Computed values

| Compound | Symmetry | Theory | Average volume per atom [A^3/atom] | experiment |
|---|---|---|---|---|
| EuBi2O4I | P4/mmm | DFT-PBE | 19.4 | volume = 18.52 Å³/atom (diffraction) |
| vacancy-ordered double perovskite Cs2PtCl6 | Fm-3m | BLYP | 35.4 | volume = 29.35 Å³/atom (diffraction) |
| B20 RhSi | P213 | r2SCAN+rVV10 | 12.8 | RhSi (P21/c): volume = 13.04 Å³/atom (diffraction) |
| Pd | Fm-3m | SevenNet-l3i5 (machine-learned potential) | 15.5 | volume = 14.71 Å³/atom (diffraction) |